First-principles data

In the lab, CdIn2S4 (Fd-3m) shows a = 10.82 Å. At the DFT (PBE) level, cadmium indium sulfide (CdIn2S4) in #227 shows an a-axis lattice constant of 11.015 Å.
According to PBE+D3, RbOs2O6 β-pyrochlore has an enthalpy of formation of -1.24 eV atom⁻¹.
According to LAK, Ba4Ru3O10 in #64 has a calculated smallest direct band-gap energy Eg,dir of 0.28 eV.
At the revPBE+D3 level, otavite (cadmium carbonate) in #167 shows an isotropic shear modulus of 33.6 GPa, an E_iso of 90.1 GPa, an orientation-averaged Poisson's ratio of 0.343, a C11 of 180 GPa, a C12 of 94.0 GPa and a C13 of 72.7 GPa.
According to r2SCAN+rVV10, corrected for spin-orbit coupling, tetragonal CsPb2Br5 has a calculated smallest direct band-gap energy Eg,dir of 2.99 eV.
Measurements on LiTaO3 (R3c) find a volume of 10.57 Å³/atom (293 K, diffraction). According to BEEF-vdW, ferroelectric lithium tantalate has an average volume per atom of 10.8 Å³/atom.
Experiment gives Dy2O3 (Ia-3) a band gap of 5.0 eV. At the MS2 level, Dy2O3 in Ia-3 (remark: 4f levels left out) shows a calculated smallest direct band-gap energy Eg,dir of 4.23 eV.
Measurements on KSb5S8 (Pc) find an optical gap of 1.82 eV (crystalline). At the CAM-B3LYP level, KSb5S8 in #7 (geometry optimized at the r²SCAN+rVV10 level) shows a calculated smallest direct band-gap energy Eg,dir of 4.77 eV.